DFT results

When Bi<sub>4</sub>BrO<sub>4</sub>Sb (C2/m) is calculated with rev-vdW-DF2, the calculated band gap is 0.00 eV.

We ran GGA-PBEsol on HfPPtSi (P4/nmm) and found that its density of states N(E) averaged over approximately E<sub>F</sub> ± 0.2 eV is 0.425 states/eV per atom.

When Hf2MoCN2 (P3m1) (-1.5% biaxial strain in the (0001) plane) is calculated with PBE+rVV10L, the mean atomic volume is 11.2 Å³/atom.

We ran PET-OMat-S (machine-learned potential) on sodium iron arsenide (NaFeAs) (P4/nmm) (-1% [001] uniaxial strain) (remark: without LO-TO splitting) and found that its highest phonon wavenumber at q = 0 (without LO–TO splitting) is 277 cm^-1. As measured, unstrained NaFeAs (P4/nmm) has a highest zone-centre phonon of 281 cm⁻¹ (single crystal, polarised Raman scattering).

We ran r²SCAN on Cd<sub>2</sub>HgTe<sub>3</sub> (I-4m2) ((001) plane strained biaxially by -2.4%, remaining dimensions unchanged) and found that its calculated band gap is 0.66 eV.

We ran AM05 on NiRb<sub>2</sub>Te<sub>2</sub> (Immm) and found that its mean atomic volume is 33.6 Å³/atom.

We ran PET-OMat-S (machine-learned potential) on ordered Sc<sub>0.5</sub>In<sub>0.5</sub>N (C2/m) and found that its mean atomic volume is 12.3 Å³/atom.

When CSi7 (Cm) is calculated with GGA-PBE (remark: doubtful: it includes the strain energy of another functional's geometry), the ΔH<sub>f</sub> is 0.21 eV/atom.

When ordered W<sub>0.25</sub>Mo<sub>0.75</sub>Te<sub>2</sub> (Pmm2) (+2% biaxial strain parallel to (010)) is calculated with HSE06@PBE, the calculated band gap is 0.98 eV.

We ran PET-OMat-S (machine-learned potential) on Co<sub>3</sub>MgO<sub>4</sub> (P3m1) (remark: without LO-TO splitting) and found that its highest phonon wavenumber at q = 0 (without LO–TO splitting) is 593 cm^-1.

We ran PET-OMat-S (machine-learned potential) on Fe<sub>4</sub>MnNi<sub>3</sub>Pd<sub>2</sub> (P4mm) (+2.25% uniaxial deformation along [100], cell otherwise fixed) and found that its E<sub>strained</sub> − E<sub>unstrained</sub> is 4.137 meV per atom and its longitudinal stress in uniaxial tension (+) or compression (−) is 4.114 GPa.

We ran RPBE on ordered Hf<sub>0.5</sub>Zr<sub>0.5</sub>C (R-3m) and found that its density of states N(E) averaged over approximately E<sub>F</sub> ± 0.4 eV is 0.152 states/eV per atom.

When Ga3Al2InN6 (P31m) is calculated with PET-OMat-S (machine-learned potential), the incompressibility is 166 GPa.

When Sn3GeSi2N8 (Pm) (+2% biaxial strain in the (100) plane, other dimensions held) is calculated with GGA-PBE, the electron band mass is 0.21 m_e.

We ran revPBE on HfSi<sub>4</sub>TaTi<sub>2</sub> (Pmmm) and found that its density of states N(E) averaged over approximately E<sub>F</sub> ± 0.2 eV is 0.570 states/eV per atom.

We ran GGA-PBEsol on orthorhombic perovskite barium zirconium sulfide (+1.5% biaxial strain parallel to (010)) and found that its harmonic mean of the directional hole effective masses is 0.358 m_e, its E<sub>strained</sub> − E<sub>unstrained</sub> is 4.803 meV per atom and its mean in-plane normal stress in the tension-positive convention is 2.134 GPa.

When beta-iron monoboride (-1.5% biaxial strain parallel to (001)) is calculated with GGA-PBE, the total magnetic moment per atom is 0.58 μ_B/atom. Experimentally, unstrained FeB (Pnma) has a saturation moment per atom of 0.56 μB (extrapolated to 0 K).

When B1 lanthanum monotelluride is calculated with LDA, the density of states N(E) averaged over approximately E<sub>F</sub> ± 0.2 eV is 0.564 states/eV per atom, the Fermi velocity averaged over the Fermi surface is 8.340 10⁵ m/s, the isotropic shear modulus μ (Hill approximation) is 23.69 GPa, the VRH Young's modulus is 63.62 GPa, the elastic stiffness constant C<sub>11</sub> is 174.2 GPa and the elastic stiffness constant C<sub>12</sub> is 13.89 GPa.

When ordered Hf<sub>0.5</sub>Ti<sub>0.5</sub>O<sub>2</sub> (Pc) is calculated with WC, the calculated smallest direct gap is 2.918 eV.

We ran PET-OMAD-S (machine-learned potential) on In2AlP2As (Imm2) and found that its ΔH<sub>f</sub> is -0.30 eV/atom.

When rock-salt GaN (Fm-3m) is calculated with PW91, the calculated smallest direct gap is 2.386 eV. In experiments on GaN (P63mc), the band gap is 3.3 eV (0 K, direct).

When B1 indium monoselenide is calculated with PET-MAD-S 1.6 (machine-learned potential), the isotropic shear modulus μ (Hill approximation) is 21.96 GPa, the VRH Young's modulus is 57.74 GPa, the elastic stiffness constant C<sub>11</sub> is 86.71 GPa, the elastic stiffness constant C<sub>12</sub> is 34.54 GPa, the elastic stiffness constant C<sub>44</sub> is 19.57 GPa and the Poisson's ratio (Voigt–Reuss–Hill average) is 0.315.

When PdTh<sub>2</sub> (I4/mcm) is calculated with optB86b-vdW, the calculated band gap is 0.00 eV. Measurements on it find a band gap of 0 eV (C16, a metal, no gap).

We ran LDA on HgTi<sub>3</sub> (Pm-3m) (remark: doubtful) and found that its Fermi velocity averaged over the Fermi surface is 2.379 10⁵ m/s.

When S<sub>5</sub>TaV (I4mm) is calculated with GGA-PBE, the density of states N(E) averaged over approximately E<sub>F</sub> ± 0.2 eV is 0.601 states/eV per atom.

When Ge2BiSb3Se8 (C222) is calculated with MACE-MPA-0 (machine-learned potential) (remark: without LO-TO splitting), the highest phonon wavenumber at q = 0 (without LO–TO splitting) is 167 cm^-1.

When ordered GaP<sub>0.2</sub>As<sub>0.8</sub> (R3m) is calculated with r²SCAN, the mean atomic volume is 22.2 Å³/atom.

When Rb2PdC2 (P-3m1) is calculated with GGA-PBEsol (remark: without LO-TO splitting), the highest phonon wavenumber at q = 0 (without LO–TO splitting) is 1825 cm^-1. Experiment gives it a highest zone-centre phonon of 1842 cm⁻¹ (powder, Raman).

We ran GFN1-xTB (tight binding) on AlB<sub>3</sub>P<sub>4</sub> (Imm2) and found that its mean atomic volume is 18.8 Å³/atom.

When a 2D form of ordered W<sub>0.5</sub>Mo<sub>0.5</sub>O<sub>3</sub> (strained +0.8% along both in-plane axes) is calculated with LDA, the electron band mass is 0.61 m_e.

When In4O4SSe (Pmmm) (+2% biaxial strain in the (001) plane) is calculated with PET-MAD-S 1.6 (machine-learned potential), the E<sub>strained</sub> − E<sub>unstrained</sub> is 9.177 meV per atom and the mean in-plane normal stress in the tension-positive convention is 4.154 GPa.

We ran LDA on diamond-cubic germanium and found that its mean atomic volume is 22.6 Å³/atom. Experiment gives it a volume of 22.64 Å³/atom (298 K, diffraction).